First-principles data

[r2SCAN+rVV10] Bi2MoO10Te2 (space group C2/c, No. 15): volume = 14 Å^3/atom
[r²SCAN] Zn3(AsO4)2 (space group P21/c): volume = 13 Å^3/atom [experiment: volume = 13.25 Å³/atom (diffraction)]
[r²SCAN] Ni21P6Sn2 (space group Fm-3m, No. 225): volume = 11 Å^3/atom
[r²SCAN] Cu2SnTe4Tl2 (space group Fmm2, No. 42): volume = 29 Å^3/atom
[r2SCAN+rVV10] Cs3CuS2 (space group R-3c): volume = 38 Å^3/atom
[HSEsol] Bi8Ca8MoSe32Y7 (space group C2/m, No. 12): volume = 28 Å^3/atom
[r²SCAN] InLa7Nb24O72 (space group Cm, No. 8): volume = 14 Å^3/atom
[r²SCAN] CGe3V5 (space group P63/mcm, No. 193): volume = 13 Å^3/atom